Calculated properties

We ran GGA-PBEsol on NiCu2Al [R-3m] and found that its calculated Eg is 0.00 eV.
When In2O3 [P-3m1, trigonal] is calculated with HSE06@PBE, the calculated Eg is 2.04 eV. In experiments on In2O3 (cubic bixbyite, Ia-3), the band gap is 2.9 eV (indirect).
When Bi2O2Se [I4/mmm, tetragonal] ([001] axis strained uniaxially by -0.75%) is calculated with HSEsol, the calculated Eg is 0.97 eV.
We ran SCAN on MoO2 [Fd-3m, cubic] and found that its calculated Eg is 0.00 eV.
When Sn2SSe [P3m1, trigonal] is calculated with HSE, the calculated Eg is 0.00 eV.
When GaLiSiO4 [C2/m, monoclinic] (at 12 GPa) is calculated with DFT-LDA, the calculated Eg is 4.20 eV.
We ran GGA-PBE on PbH2 [Fm-3m, cubic] and found that its calculated Eg is 0.00 eV.
We ran HSE06@PBE on rock-salt ZnO [Fm-3m] and found that its calculated Eg is 2.65 eV. Measurements on ZnO (wurtzite, P63mc) find a band gap of 3.37 eV (bulk).
When AlBN2 [Pmmn, orthorhombic] (at 6 GPa) is calculated with PBE0@PBE, the calculated Eg is 5.21 eV.
When SrGeO3 [R32] (at 10 GPa) is calculated with DFT-LDA, the calculated Eg is 1.50 eV. In experiments on SrGeO3 (cubic perovskite, Pm-3m) at ambient pressure, the band gap is 2.7 eV.
We ran r2SCAN+D3(BJ) on MgZnO2 [R-3m] and found that its calculated Eg is 3.37 eV. In the lab, Mg0.5Zn0.5O (alloy) shows a band gap of 4.5 eV (film, metastable solid solution).
We ran GGA-PBE on LiEuO2 [R-3m, rhombohedral] and found that its calculated Eg is 0.00 eV.
We ran GGA-PBE on a two-dimensional (2D) nanosheet of Bi2SSeTe and found that its calculated Eg is 1.22 eV.
When CdB2ZrO6 [R-3] (-1% biaxial strain in the (0001) plane) is calculated with HSE06@PBE, the calculated Eg is 5.59 eV.
We ran GGA-PBEsol on HfGeW2O10 [Pmm2, orthorhombic] ((001)-plane biaxial strain: -3%, cell clamped out of plane) and found that its calculated Eg is 0.16 eV.
We ran GGA-PBE on a two-dimensional (2D) nanosheet of SnSb2Te4 (+6% in-plane uniaxial strain perpendicular to the shortest lattice vector) (remark: doubtful: the gap is so narrow that the bands may be crossed or inverted) and found that its calculated Eg is 0.14 eV.